Simulation summary

Experimentally, HgTe (F-43m) has a volume of 34.01 Å³/atom (diffraction).
Task: estimate the DFT (PBEsol) result for HgTe in F-43m, No. 216.
Answer: volume per atom 34.8 Å3/atom

Task: estimate the DFT (PBE) result for GaBi3O6 in R3, No. 146.
Answer: volume per atom 15.2 Å3/atom

Task: estimate the PET-OMat-S (machine-learned potential) result for ReTa in Cmmm, No. 65.
Answer: volume per atom 16.4 Å3/atom

Q: What does DFT (PBE) give for AuNi in P4/mmm, No. 123 (spins alternating (110) planes)?
A: The volume per atom is 14.3 Å3/atom.

Task: estimate the DFT (PBEsol) result for Ag2H2OS in Pm, No. 6.
Answer: volume per atom 13.8 Å3/atom

Task: estimate the DFT (PBEsol) result for IrRu3 in Pmm2, No. 25 (-0.75% biaxial strain in the (010) plane).
Answer: volume per atom 13.3 Å3/atom

Q: What does r2SCAN meta-GGA give for CrReO6 in P4/mmm (at 10 GPa)?
A: The volume per atom is 11.9 Å3/atom.

Experimentally, Mo (Im-3m) has a volume of 15.59 Å³/atom (diffraction).
Q: What does DFT (PBEsol) give for Mo?
A: The volume per atom is 15.3 Å3/atom.

Q: What does PET-OMAD-S (machine-learned potential) give for GaTa2C MAX phase?
A: The volume per atom is 14.0 Å3/atom.

When unstrained CdTe (F-43m) is measured, the volume is 34.01 Å³/atom (diffraction).
Task: estimate the DFT-LDA result for wurtzite CdTe (+1% uniaxial strain along [1-100]).
Answer: volume per atom 33.7 Å3/atom

In the lab, unstrained MoN (P63mc) shows a volume of 10.01 Å³/atom (diffraction).
Q: What does DFT (PBEsol) give for δ2-MoN (+2% biaxial strain in the (0001) plane)?
A: The volume per atom is 10.1 Å3/atom.

Task: estimate the DFT-LDA result for GaBNAs in P3m1 (at 0.5 GPa).
Answer: volume per atom 13.5 Å3/atom

Task: estimate the PET-OMat-S (machine-learned potential) result for Ga2InAs2Sb in Imm2, No. 44 (-2% biaxial strain in the (001) plane).
Answer: volume per atom 27.1 Å3/atom

Experiment gives BiTaO4 (Pnna) a volume of 13.72 Å³/atom (diffraction).
Task: estimate the DFT (PBEsol) result for BiTaO4 in Cmmm (started as Cmmm).
Answer: volume per atom 14.1 Å3/atom

Q: What does DFT (PBE) give for MoNbSi4 in Cmme, No. 67?
A: The volume per atom is 14.2 Å3/atom.

Task: estimate the rigid-ion Morse (force field) result for TiGe2O6 in C2 (-2% biaxial strain in the (010) plane).
Answer: volume per atom 16.8 Å3/atom